DFT results

1. PbFCl [P6<sub>3</sub>/mmc]: HSE06 hybrid DFT calculated smallest direct gap 4.628 eV [experiment: PbFCl (P4/nmm): band gap 5.2 eV (single crystal, reflection spectroscopy)]
2. BaYAgCuO<sub>5</sub> [P4mm]: GGA-PBE spin polarisation near the Fermi level -8.34 %, largest spin moment on one atom 0.162 μB